When wurtzite InAs (under biaxial strain of -3% in the (0001) plane) is calculated with DFT-r2SCAN, the volume is 27 Å^3/atom. When unstrained InAs (F-43m) is measured, the volume is 27.79 Å³/atom (diffraction). When hexagonal TiMo3Se8 in P-6m2 is calculated with rev-vdW-DF2, the volume is 21 Å^3/atom. We ran DFT-PBE on geikielite (MgTiO3) in R-3 (-1% biaxial strain in the (0001) plane) and found that its volume is 10 Å^3/atom. Experimentally, unstrained MgTiO3 (R-3) has a volume of 10.25 Å³/atom (diffraction). We ran PBE+D2 on tetragonal V2CN in P4/mmm (under biaxial strain of -1.6% in the (110) plane) and found that its volume is 9 Å^3/atom. When hexagonal Ag2CuPb in P-6m2 (under an applied pressure of 4 GPa) is calculated with PET-OMAD-S (machine-learned potential), the volume is 18 Å^3/atom. When trigonal FeCoPt in P3m1 is calculated with DFT-PBEsol, the volume is 13 Å^3/atom. We ran PET-MAD-S 1.6 (machine-learned potential) on hexagonal InScO3 in P63/mmc and found that its volume is 13 Å^3/atom. When Ru9Rh in P-6m2 (+2.4% biaxial strain in the (0001) plane) is calculated with DFT-r2SCAN, the volume is 14 Å^3/atom. When BaPbTi2O6 in P4/mmm is calculated with LDA+U, the volume is 12 Å^3/atom. We ran DFT-PBE on rhombohedral In4AlP5 in R3m (under biaxial strain of -1% in the (0001) plane) and found that its volume is 25 Å^3/atom. We ran DFT-r2SCAN on orthorhombic ZrTiSi4 in F222 (under biaxial strain of +1.6% in the (010) plane) and found that its volume is 16 Å^3/atom. When monoclinic SnO2 in C2/c is calculated with rigid-ion Morse (force field), the volume is 17 Å^3/atom. Experimentally, SnO2 (P42/mnm) has a volume of 11.92 Å³/atom (diffraction). We ran rVV10 on Mo2SeTe3 in P3m1 and found that its volume is 25 Å^3/atom. When orthorhombic WMo2 in Fmmm (uniaxial strain ∥ [001]: +4.5%) is calculated with DFT-PBEsol, the volume is 16 Å^3/atom. We ran DFT-PBE on anosovite-type Ta3N5 (under biaxial strain of -2.4% in the (001) plane) and found that its volume is 13 Å^3/atom. When unstrained Ta3N5 (Cmcm) is measured, the volume is 12.73 Å³/atom (diffraction). We ran LAK on Ba2LaNbO6 in Fm-3m and found that its volume is 17 Å^3/atom. As measured, Ba2LaNbO6 (C2/m) has a volume of 15.61 Å³/atom (300 K, diffraction). We ran DFT-PBE on tetragonal Si2CGe in P-4m2 and found that its volume is 15 Å^3/atom. We ran MACE-MPA-0 (machine-learned potential) on t-ZrO2 (uniaxial strain ∥ [001]: -1.2%) and found that its volume is 12 Å^3/atom. When unstrained ZrO2 (P42/nmc) is measured, the volume is 11.13 Å³/atom (diffraction). We ran DFT-PBEsol on monoclinic TaNbP2 in Cc and found that its volume is 16 Å^3/atom. When rhombohedral Li2TaNbO6 in R3 (under biaxial strain of -1% in the (0001) plane) is calculated with PET-OMat-S+D3(BJ) (machine-learned potential), the volume is 11 Å^3/atom. We ran MACE-MPA-0 (machine-learned potential) on brownmillerite-type Sr2In2O5 (uniaxial strain ∥ [100]: +1.6%) and found that its volume is 16 Å^3/atom. Experimentally, unstrained Sr2In2O5 (Ima2) has a volume of 15.46 Å³/atom (diffraction). When trigonal Cu4S3Se in P3m1 is calculated with DFT-PBE, the volume is 18 Å^3/atom. We ran DFT-PBE on 10H-ZnS in P63mc and found that its volume is 20 Å^3/atom. As measured, ZnS (P63mc) has a volume of 19.76 Å³/atom (10-layer polytype, diffraction). When tetragonal Li3SeS2 in P4/mmm (under an applied pressure of 5 GPa) is calculated with DFT-PBE, the volume is 15 Å^3/atom.